DFT-PBEsol run on greenockite (cadmium sulfide) finished: mean atomic volume = 25 A^3/atom; vs measured: volume = 25.12 Å³/atom (diffraction)
TM run on barium cyanamide (R-3m) finished: mean atomic volume = 20 A^3/atom
DFT-PBEsol run on ZnCdP4 (Pc) finished: mean atomic volume = 21 A^3/atom
SevenNet-l3i5 (machine-learned potential) run on L10 IrMn (P4/mmm), +0.75% uniaxial strain parallel to [001] finished: mean atomic volume = 13 A^3/atom; vs measured: unstrained IrMn (P4/mmm): volume = 13.53 Å³/atom (diffraction)
DFT-PBEsol run on Ti3W2Si2C7 (R3m) finished: mean atomic volume = 12 A^3/atom
DFT (r2SCAN) run on Mg3BN3 (P4/mmm), +3% biaxial strain in the (001) plane finished: mean atomic volume = 11 A^3/atom; vs measured: unstrained Mg3BN3 (P63/mmc): volume = 12.46 Å³/atom (diffraction)
BEEF-vdW run on Sc2GaAl (Pmma) finished: mean atomic volume = 19 A^3/atom
LDA+SOC run on Sr2PtH4 (I4/mmm) finished: mean atomic volume = 13 A^3/atom
vdW-DF-C09 run on MgZnO2 (P63mc), pressurized to 9 GPa finished: mean atomic volume = 11 A^3/atom
r²SCAN+D4 run on lanthanum indate (R-3c) finished: mean atomic volume = 14 A^3/atom; vs measured: LaInO3 (Pnma): volume = 13.97 Å³/atom (295 K, diffraction)
vdW-DF2 run on 4H-zinc sulfide, pressurized to 7.5 GPa finished: mean atomic volume = 20 A^3/atom; vs measured: ZnS (4-layer polytype, P63mc) at ambient pressure: volume = 19.81 Å³/atom (diffraction)
MACE-MPA-0 (machine-learned potential) run on Cs6H4IBr (C2/m) finished: mean atomic volume = 39 A^3/atom